Simulation summary

## Cu1 In1 in Pm3̄m
MACE-MPA-0 (machine-learned potential) results
volume per atom: 17.8 Å^3/atom

## Al1 O6 Ru1 Sc2 in R3
rSCAN results
total magnetic moment per atom: 0.10 μ_B/atom

## Au2 O4 Sn1 Sr1 in P3̄m1
MACE-MPA-0 (machine-learned potential) results
shear modulus (VRH average): 17.89 GPa
E_VRH: 48.63 GPa
elastic modulus C11: 67.94 GPa
elastic modulus C12: 34.41 GPa
elastic modulus C13: 48.47 GPa
elastic modulus C33: 175.9 GPa

## Li1 O1 in P6̄2m
HSE06@PBE results
theoretical band-gap energy: 4.21 eV
experiment: Li1 O1 (P63/mmc): optical gap 3.0 eV (powder, 295 K, UV/Vis diffuse reflectance)

## Co2 Pt1 Ru1 Si8 in P4/mmm
SevenNet-l3i5 (machine-learned potential) results
remark: doubtful: it relaxed to a cell whose proportions differ from the given one's by over 8%
volume per atom: 14.1 Å^3/atom

## S2 Se2 Sn1 V1, two-dimensional crystal, εyy = +1.5%, other strain components zero, y in-plane and ⊥ shortest lattice vector
PBE results
density of electronic states g(E) within roughly 0.2 eV on either side of the Fermi level: 0.509 states/eV per atom
degree of spin polarisation around EF: 60.19 %
maximum site-projected spin moment: 0.912 μB
E_strain: 1.546 meV per atom
uniaxial membrane stress (negative in compression): 0.968 N/m

## fcc Co
RPBE results
Debye temperature ΘD from the average sound velocity: 482.9 K
experiment: Debye temperature 410 K (cubic)

## CaCd2ZnO4 in P3m1
SevenNet-l3i5 (machine-learned potential) results
E_form: -1.53 eV per atom